First-principles data

1. NiPdGe2 in Pmc2_1, no. 26: DFT (LDA) density of states within about 0.2 eV of the Fermi level 0.302 states/eV per atom
2. ordered W0.75Mo0.25O3 in I4mm, no. 107, under uniaxial strain of -0.8% in the [110] direction: PET-OMAD-S (machine-learned potential) volume 13.9 Å³/atom
3. ordered Sn0.5Ge0.5Se0.5Te0.5, sheet: HSE06@PBE calculated band gap 0.77 eV
4. Au2Sr in P6/mmm, no. 191: DFT-PBE lowest optical phonon at the zone centre (negative if imaginary) 48.09 cm⁻¹
5. CdPbTe2 in R-3m, no. 166, under biaxial strain of -0.5% in the (0001) plane: DFT-PBE (remark: doubtful) density of states within about 0.2 eV of the Fermi level 0.100 states/eV per atom
6. TaHfCo4Ge4 in Cmmm, no. 65: MACE-MPA-0 (machine-learned potential) volume 14.1 Å³/atom
7. alpha-Ga4GeO8 in C2/m, no. 12, shear strain of +6.75% between the [010] and [001] directions: HSE06@PBE calculated smallest direct gap 4.076 eV
8. CuCdO2 in R3m, no. 160, under uniaxial strain of +1% in the [0001] direction: DFT-PBE lattice constant a 3.387 Å, lattice constant c 17.14 Å, density 6.083 g/cm³, mean distance to the nearest neighbour 2.040 Å, longest distance from Cu to its first shell of neighbours 2.025 Å
9. δ-TaN in Fm-3m, no. 225: RPBE calculated band gap 0.00 eV; vs measured: band gap 0 eV (NaCl type, a metal, no gap)
10. GeSi7 in Pm, +2.4% uniaxial strain along [001], other dimensions held: Tersoff (force field) (remark: without LO-TO splitting) highest zone-center phonon frequency 516 cm-1
11. GaSb in Immm, no. 71: SCAN density of states within about 0.2 eV of the Fermi level 0.391 states/eV per atom, mean Fermi velocity 12.69 10⁵ m/s
12. GaN in P-6m2, no. 187: optB88-vdW (remark: without LO-TO splitting) highest zone-center phonon frequency 707 cm-1; vs measured: GaN (F-43m): highest zone-centre phonon 552 cm⁻¹